Simulation summary

crystal & symmetry & method & remark & result & measured \\
\hline
CdMg2SeTe2 & C222, No. 21 & r2SCAN meta-GGA & - & mass density 4.849 g/cm³; average distance from each atom to its closest neighbor 2.748 angstrom; lattice parameter a 4.443 angstrom; lattice constant b 7.427 angstrom; lattice constant c 10.28 angstrom; avg. NN distance at the Se site (4 neighbors) 2.670 angstrom & - \\
SbInTe2 & R-3m, No. 166 & r2SCAN meta-GGA & - & mass density 6.362 g/cm³; average distance from each atom to its closest neighbor 3.152 angstrom; lattice parameter a 4.474 angstrom; lattice constant c 22.21 angstrom; avg. NN distance at the Sb site (6 neighbors) 3.125 angstrom & - \\
Pt2AlGaGe2 & P-4m2, No. 115 & r2SCAN meta-GGA & - & mass density 9.983 g/cm³; average distance from each atom to its closest neighbor 2.568 angstrom; mean interatomic distance between aluminum and its 4 nearest neighbouring atoms 2.553 angstrom; mean interatomic distance between gallium and its 4 nearest neighbouring atoms 2.597 angstrom & - \\
AlGa5Te6 & Cm, No. 8 & r2SCAN+D3(BJ) & - & mass density 5.156 g/cm³; average distance from each atom to its closest neighbor 2.547 angstrom; lattice parameter a 17.64 angstrom; lattice constant b 4.088 angstrom; lattice constant c 10.55 angstrom; conventional-cell β 105.0 degrees & - \\
CsRbNa2Ti2O6 & Amm2, No. 38 & HSE06 hybrid DFT & - & mass density 4.079 g/cm³; average distance from each atom to its closest neighbor 2.106 angstrom; lattice parameter a 5.572 angstrom; lattice constant b 5.961 angstrom; lattice constant c 11.18 angstrom; mean interatomic distance between cesium and its 22 nearest neighbouring atoms 3.413 angstrom & - \\
Sb3AsS2Se4 & Cm, No. 8 & r2SCAN+D3(BJ) & - & mass density 5.335 g/cm³; average distance from each atom to its closest neighbor 2.640 angstrom; lattice parameter a 19.16 angstrom; lattice constant b 3.904 angstrom; lattice constant c 6.875 angstrom; conventional-cell β 96.96 degrees & - \\
BaGaBi & P3m1, No. 156 & r2SCAN meta-GGA & - & mass density 6.766 g/cm³; average distance from each atom to its closest neighbor 3.053 angstrom; lattice parameter a 4.697 angstrom; lattice constant c 5.345 angstrom; avg. NN distance at the Bi site (3 neighbors) 2.929 angstrom & - \\
Pb3Hg2Se5 & R3m & r2SCAN meta-GGA & - & mass density 6.696 g/cm³; average distance from each atom to its closest neighbor 2.774 angstrom; lattice parameter a 4.362 angstrom; lattice constant c 64.00 angstrom; avg. NN distance at the Pb site (4 neighbors) 2.987 angstrom & - \\
CrF6 & R-3, No. 148 & r2SCAN+rVV10 & - & mass density 3.272 g/cm³ & - \\
Cs2AgIrCl6 & P-3m1 & r2SCAN meta-GGA & - & mass density 4.324 g/cm³; average distance from each atom to its closest neighbor 2.660 angstrom; lattice parameter a 7.220 angstrom; lattice constant c 6.624 angstrom; avg. NN distance at the Ag site (6 neighbors) 2.743 angstrom & - \\
Mg3GaN3 & P4/mmm & r2SCAN meta-GGA & - & mass density 3.683 g/cm³; average distance from each atom to its closest neighbor 1.951 angstrom; lattice parameter a 3.111 angstrom; lattice constant c 8.601 angstrom; avg. NN distance at the Ga site (2 neighbors) 1.777 angstrom & - \\
CoNi & R-3m, No. 166 & r2SCAN meta-GGA & - & mass density 9.221 g/cm³; average distance from each atom to its closest neighbor 2.452 angstrom; lattice parameter a 2.452 angstrom; lattice constant c 12.21 angstrom; avg. NN distance at the Co site (12 neighbors) 2.465 angstrom & - \\
CaNbVO6 & Cm, No. 8 & r2SCAN meta-GGA & - & mass density 3.976 g/cm³; average distance from each atom to its closest neighbor 1.854 angstrom; lattice parameter a 9.645 angstrom; lattice constant b 3.712 angstrom; lattice constant c 7.180 angstrom; conventional-cell β 114.6 degrees & - \\
Mn2Pb3Se2Te3 & R3m, No. 160 & r2SCAN meta-GGA & not the ground state & mass density 7.380 g/cm³; average distance from each atom to its closest neighbor 3.000 angstrom; lattice parameter a 4.301 angstrom; lattice constant c 53.61 angstrom; avg. NN distance at the Mn site (6 neighbors) 2.935 angstrom & - \\
LuZn2In & Fm-3m & r2SCAN meta-GGA & - & mass density 9.167 g/cm³; average distance from each atom to its closest neighbor 2.914 angstrom; lattice parameter a 6.729 angstrom; avg. NN distance at the Zn site (8 neighbors) 2.914 angstrom & - \\
AsB3O6 & C2, No. 5 & r2SCAN meta-GGA & - & mass density 3.151 g/cm³; average distance from each atom to its closest neighbor 1.409 angstrom; lattice constant c 6.280 angstrom; conventional-cell β 105.7 degrees; avg. NN distance at the As site (6 neighbors) 2.245 angstrom & - \\
NiAg2SnTe4 & I-42m, No. 121 & r2SCAN meta-GGA & - & mass density 6.199 g/cm³; average distance from each atom to its closest neighbor 2.588 angstrom; lattice parameter a 6.109 angstrom; lattice constant c 12.97 angstrom; avg. NN distance at the Ni site (4 neighbors) 2.468 angstrom & - \\
ordered Mg0.25Hg0.75O & I4/mmm, No. 139 & r2SCAN meta-GGA & - & mass density 10.54 g/cm³; average distance from each atom to its closest neighbor 2.213 angstrom; lattice parameter a 4.561 angstrom; lattice constant c 10.45 angstrom; avg. NN distance at the Hg site (6 neighbors) 2.483 angstrom & - \\
BaAl2B2O7 & R32, No. 155 & r2SCAN meta-GGA & - & mass density 3.022 g/cm³; average distance from each atom to its closest neighbor 1.562 angstrom; lattice parameter a 5.022 angstrom; lattice constant c 24.52 angstrom; mean interatomic distance between aluminum and its 4 nearest neighbouring atoms 1.746 angstrom & a = 5.001, c = 24.378 Å \\
RbLi2As & Fm-3m, No. 225 & GGA-PBEsol & - & mass density 3.424 g/cm³; average distance from each atom to its closest neighbor 3.017 angstrom; lattice parameter a 6.966 angstrom; avg. NN distance at the Li site (8 neighbors) 3.017 angstrom & - \\
RuAu3 & Cmmm, No. 65 & r2SCAN meta-GGA & - & mass density 17.39 g/cm³; average distance from each atom to its closest neighbor 2.726 angstrom; lattice parameter a 5.943 angstrom; lattice constant b 8.156 angstrom; lattice constant c 2.726 angstrom; avg. NN distance at the Au site (12 neighbors) 2.861 angstrom & - \\
TlIn3F4 & I4mm, No. 107 & r2SCAN+rVV10 & - & mass density 6.801 g/cm³; average distance from each atom to its closest neighbor 2.329 angstrom; lattice parameter a 4.962 angstrom; lattice constant c 12.39 angstrom; mean interatomic distance between thallium and its 5 nearest neighbouring atoms 2.720 angstrom; mean interatomic distance between indium and its 5 nearest neighbouring atoms 2.540 angstrom & - \\
ScHfIrAg & F-43m, No. 216 & r2SCAN meta-GGA & - & mass density 11.97 g/cm³; average distance from each atom to its closest neighbor 2.868 angstrom; lattice parameter a 6.623 angstrom; avg. NN distance at the Ag site (8 neighbors) 2.868 angstrom & - \\
PbZn3Se2Te2 & Cm, No. 8 & GGA-PBEsol & - & mass density 6.137 g/cm³; average distance from each atom to its closest neighbor 2.554 angstrom; lattice parameter a 15.48 angstrom; lattice constant b 4.170 angstrom; lattice constant c 7.227 angstrom; conventional-cell β 108.8 degrees & - \\
Cs2SrZnI2Br4 & I4/mmm, No. 139 & HSE06 hybrid DFT & - & mass density 4.224 g/cm³; average distance from each atom to its closest neighbor 2.990 angstrom; lattice parameter a 7.962 angstrom; lattice constant c 12.31 angstrom; avg. NN distance at the Zn site (6 neighbors) 2.717 angstrom & - \\
LiYC & F-43m & r2SCAN meta-GGA & - & mass density 3.916 g/cm³; average distance from each atom to its closest neighbor 2.458 angstrom; lattice parameter a 5.677 angstrom; avg. NN distance at the Y site (4 neighbors) 2.458 angstrom & - \\
ScHfN & P-6m2, No. 187 & r2SCAN meta-GGA & - & mass density 8.511 g/cm³; average distance from each atom to its closest neighbor 2.365 angstrom; lattice parameter a 3.164 angstrom; lattice constant c 10.69 angstrom; average first-shell bond length around the Hf site 2.923 angstrom & - \\
alpha-CO & - & HSE06+D3 & - & mass density 1.056 g/cm³; average distance from each atom to its closest neighbor 1.131 angstrom; smallest first-neighbour distance of oxygen 1.131 angstrom; largest O–ligand distance in the first coordination shell 1.131 angstrom & density 1.05 g/cm³ (solid, corrected to 0 K) \\
In2GaAsP2 & I-4m2 & r2SCAN meta-GGA & - & mass density 4.894 g/cm³; average distance from each atom to its closest neighbor 2.493 angstrom; lattice parameter a 4.103 angstrom; lattice constant c 17.58 angstrom; avg. NN distance at the P site (4 neighbors) 2.484 angstrom & - \\
LuBi2O4Cl & P4/mmm, No. 123 & HSE06 hybrid DFT & - & mass density 8.743 g/cm³; average distance from each atom to its closest neighbor 2.374 angstrom; lattice parameter a 3.827 angstrom; lattice constant c 8.978 angstrom; avg. NN distance at the Bi site (4 neighbors) 2.212 angstrom & a = 3.823, c = 8.856 Å (powder X-ray diffraction) \\
Co3PtSi4 & R3 & r2SCAN meta-GGA & - & mass density 8.761 g/cm³; average distance from each atom to its closest neighbor 2.340 angstrom; lattice parameter a 6.349 angstrom; lattice constant c 7.888 angstrom; avg. NN distance at the Pt site (13 neighbors) 2.613 angstrom & - \\
NaGaS2 & I-42d & r2SCAN meta-GGA & - & mass density 2.861 g/cm³; average distance from each atom to its closest neighbor 2.404 angstrom; lattice parameter a 6.324 angstrom; lattice constant c 9.103 angstrom; avg. NN distance at the Na site (4 neighbors) 2.776 angstrom & - \\